Computed values

r2SCAN+SOC gives GaHfSc2 (space group P4/mmm) a formation energy of -0.33 eV/atom.
HSE06+D3(BJ) predicts that IrCrTe (space group Cmcm) (shear strain of +2.4% between the [010] and [001] directions) has a theoretical energy gap of 0.00 eV.
DFT-PBEsol predicts that NiZn5O6 (space group C2/m) (shear strain of +3% between the [100] and [010] directions) has a magnetization M of 0.17 μ_B/atom.
HSE06+D3(BJ) predicts that t-Se (-3% biaxial strain parallel to (10-10), zero out-of-plane strain) has a theoretical lowest direct band-gap energy E_dir of 2.019 eV. As measured, unstrained Se (P3221) has a smallest direct gap of 1.95 eV (at an unstated temperature).